{"compound": "Mg2RuInGa2", "space_group": "C2/m", "method": "HISS", "DOS within ~0.4 eV of E_F [states/eV per atom]": 0.306, "G_VRH [GPa]": 55.61, "Young's modulus E in the Hill approximation [GPa]": 139.4, "frequency of the highest optical mode at Γ in the computed cell [cm⁻¹]": 300.6, "Hill-averaged Poisson ratio": 0.253, "polycrystalline P-wave velocity [km/s]": 5.180}
{"compound": "YZnSbO", "space_group": "P4/nmm", "method": "MACE-MPA-0 (machine-learned potential)", "compression modulus [GPa]": 77}
{"compound": "tetragonal ordered LaRuGe0.5Si0.5", "space_group": "P4mm, #99", "system": "at 6 GPa", "method": "r²SCAN+SOC", "average volume per atom [Å^3/atom]": 20.4}
{"compound": "NiAs-type cobaltous sulfide", "method": "SevenNet-0 (machine-learned potential)", "lowest optical-branch frequency at the BZ center (negative for an imaginary mode) [cm⁻¹]": -38.77}
{"compound": "monoclinic molybdenum diphosphide (MoP2)", "space_group": "C2/m, #12", "system": "-1.5% biaxial strain in the (001) plane", "method": "r2SCAN", "average volume per atom [Å^3/atom]": 14.3}
{"compound": "hexagonal Ta2Nb3C2N3", "space_group": "P-6m2, #187", "method": "vdW-DF-cx", "average volume per atom [Å^3/atom]": 11.0}
{"compound": "tetragonal BSi2As", "space_group": "I-42d, #122", "system": "+1.5% biaxial strain in the (001) plane", "method": "r2SCAN", "lowest optical-branch frequency at the BZ center (negative for an imaginary mode) [cm⁻¹]": 159.1}
{"compound": "orthorhombic V6Mo3ZnSn2", "space_group": "Immm, #71", "system": "on the lattice of V6Mo3Al2Zn", "method": "r2SCAN", "remark": "without LO-TO splitting", "ω_max(Γ) [cm⁻¹]": 304}
{"compound": "trigonal BaGaBi", "space_group": "P3m1, #156", "method": "PBEsol", "remark": "doubtful: the gap is so narrow that the bands may be inverted", "m_e* [m0]": 0.32}
{"compound": "trigonal LiIrSe2", "space_group": "P-3m1, #164", "method": "LDA", "m_e* [m0]": 0.29}
{"compound": "orthorhombic In2Ga3N2As3", "space_group": "Imm2, #44", "method": "HSE06", "average volume per atom [Å^3/atom]": 19.5}
{"compound": "L12 TiCo3", "space_group": "Pm-3m", "system": "-3.6% biaxial strain in the (111) plane", "method": "r²SCAN+SOC", "remark": "doubtful", "DOS within ~0.2 eV of E_F [states/eV per atom]": 0.811, "maximum local spin moment [μ_B]": 1.211, "maximum absolute local orbital moment [μ_B]": 0.048}
{"compound": "tetragonal ordered AlP0.8Sb0.2", "space_group": "I-4m2, #119", "method": "PET-OMAD-S (machine-learned potential)", "formation energy from the elements [eV atom⁻¹]": -0.45}
{"compound": "tetragonal manganese disilicide (MnSi2)", "space_group": "P4/mmm, #123", "method": "r²SCAN+SOC", "net spin moment [μ_B/atom]": 0.25}
{"compound": "YScNb2Ge2", "space_group": "P4mm", "method": "SCAN", "formation energy from the elements [eV atom⁻¹]": -0.72}
{"compound": "K2PbF2Cl2", "space_group": "I4/mmm", "method": "r²SCAN+rVV10+SOC", "calculated band-gap energy [eV]": 2.80}
{"compound": "cubic MnZn3O4", "space_group": "P-43m, #215", "method": "r2SCAN", "calculated band-gap energy [eV]": 0.00}
{"compound": "monoclinic LaLu2F3At6", "space_group": "Cm, #8", "method": "r²SCAN+D3(BJ)", "average volume per atom [Å^3/atom]": 30.2}
{"compound": "triclinic SiAsS", "space_group": "P-1, #2", "system": "+1.2% uniaxial strain along [100]", "method": "HSE06+D3", "cell length a [Å]": 4.459, "b-axis lattice constant [Å]": 5.824, "mass density [g/cm3]": 3.106, "nearest-neighbor distance averaged over all atoms [Å]": 2.226, "d_min(As–first shell) [Å]": 2.389, "longest As–X distance (X = first-shell neighbor) [Å]": 2.467}
{"compound": "orthorhombic HfZr2VN4", "space_group": "Pmmm, #47", "method": "SevenNet-l3i5 (machine-learned potential)", "G_VRH [GPa]": 104.7, "Young's modulus E in the Hill approximation [GPa]": 274.2, "Hill-averaged Poisson ratio": 0.310, "polycrystalline P-wave velocity [km/s]": 6.688, "polycrystalline transverse sound velocity [km/s]": 3.509, "Debye temperature (elastic) [K]": 518.7}
{"compound": "trigonal WTiSi3C5", "space_group": "P3m1, #156", "system": "-2.4% uniaxial strain along [11-20]", "method": "HISS", "average volume per atom [Å^3/atom]": 11.1}
{"compound": "orthorhombic Ta4Pd", "space_group": "Fmmm, #69", "method": "HSE06", "lowest optical-branch frequency at the BZ center (negative for an imaginary mode) [cm⁻¹]": 42.22}
{"compound": "Ca4AsP11", "space_group": "P1", "system": "-1% biaxial strain in the (100) plane", "method": "HSE06", "calculated lowest direct bandgap [eV]": 1.993}
{"compound": "3R-molybdenum(IV) selenide", "method": "r²SCAN+rVV10", "remark": "without LO-TO splitting", "ω_max(Γ) [cm⁻¹]": 352, "experiment": "MoSe2 (bilayer, P63/mmc): highest zone-centre phonon = 354 cm⁻¹ (few layers, 2 layers, 4 K, near-resonant Raman)"}